Computed values

formula; symmetry; case; experiment; theory; remark; work function [eV]
(010) MgAg5Ga6 surface; C2/m, no. 12; 8.8 Å film; -; DFT-LDA; -; 4.6
(10-10) Y3NiIn2Ga3 surface; P-62m, no. 189; 12.3 Å film; -; r²SCAN+rVV10; -; 3.6
(010) Pt5Cu surface; Cmmm, no. 65; 17.4 Å film; -; BEEF-vdW; -; 5.8
Fe6PtPdNi2; P4mm; (110) surface, 7.5 Å film; -; HSEsol; -; 4.5
(010) Hf5Zn surface; Cmmm, no. 65; 6.5 Å film; -; r²SCAN+SOC; -; 3.8
(001) Ru2O5 surface; C2/m, no. 12; 9.7 Å film; -; DFT-LDA; -; 6.6
(10-10) YHg3 surface; P6_3/mmc, no. 194; 11.3 Å film; -; HSE06 hybrid DFT; -; 3.6
(10-10) CaScSe2 surface; R-3m, no. 166; 5.7 Å film; -; SOGGA; -; 3.3
(110) Ag9Cu surface; P4/mmm, no. 123; 8.1 Å film; -; DFT (PBEsol); -; 4.4
TiSSe; -; sheet; -; r2SCAN meta-GGA; -; 5.5
Ti5AlSb2; I4/mcm; (101) surface, 6.9 Å film; -; DFT (PBEsol); -; 3.8
TaAl6; -; thin (101)-oriented layer, about 8 Å thick ({771} on the underlying cubic axes); -; HSEsol; -; 4.0
(100) Pt2ZnGa2 surface; P4/mbm, no. 127; 3.5 Å film; -; vdW-DF-C09; -; 4.5
Td-WTe2; -; 2D slab, 2 layers; WTe2 (Pmn21): work function 4.9 eV ((001) face, laser ARPES); r²SCAN+rVV10; -; 4.7
PdAg5; Cmmm; (010) surface, 12.0 Å film; -; HSE06 hybrid DFT; -; 4.2
MgAg2Cu; Fm-3m; (110) surface, 8.9 Å film; -; rev-vdW-DF2; doubtful: the k-mesh, or the interpolation on it, may be too coarse; 4.3
(11-20) MgTi2C surface; P6_3/mmc, no. 194; 7.7 Å film; -; HSE06 hybrid DFT; -; 3.5
TaMo2C; -; thin (11-20)-oriented layer, about 8 Å thick (on the ordered crystal's own axes); -; HSE06 hybrid DFT; -; 3.8
(311) γ′-Ni3Al surface; -; 4.2 Å film; -; PBEsol+SOC; -; 4.7
(010) TaIr5 surface; Cmmm, no. 65; 17.4 Å film; -; r²SCAN+rVV10; -; 5.1
(110) Pd3CuIn2 surface; P4/mmm, no. 123; 9.2 Å film; -; HSE12s; -; 4.6
(11-20) PdS surface; P6_3/mmc, no. 194; 9.0 Å film; -; BLYP; -; 4.9
(110) Ti2CrZn surface; P4/mmm, no. 123; 4.3 Å film; -; r²SCAN+rVV10; -; 4.3
(110) Mg3PdAu surface; Cmcm, no. 63; 9.0 Å film; -; DFT-LDA; -; 4.0
(11-20) ordered Mg0.25Zn0.75Rh surface; R-3m, no. 166; 6.4 Å film; -; HSE06 hybrid DFT; -; 4.7
ScTiN; Pnma; (100) surface, 10.6 Å film; -; MS-PBEl; doubtful: the cells may differ in a second way, such as a distortion that only some of them made, so their differences needn't come from the stated change; 3.2
CaPt2Ga2; -; thin (100)-oriented layer, about 8 Å thick (on the ordered crystal's own axes), with Eu for the outermost Ca; -; r2SCAN meta-GGA; -; 3.8
(110) ZrRuRhGa surface; F-43m, no. 216; 11.0 Å film; -; SCAN+rVV10; -; 4.3
(10-10) Ca2Pd6Sb3 surface; P-62m, no. 189; 13.2 Å film; -; optB88-vdW; -; 3.9
(100) CaLaZn surface; I4mm, no. 107; 9.0 Å film; -; HSE06 hybrid DFT; -; 3.0
(11-20) RuCoNi2 surface; P-6m2, no. 187; 7.6 Å film; -; BEEF-vdW; -; 4.7
Ti4In3; -; (0001) film, about 12 Å thick ({0001} on the underlying hexagonal axes); -; HSE06 hybrid DFT; -; 4.3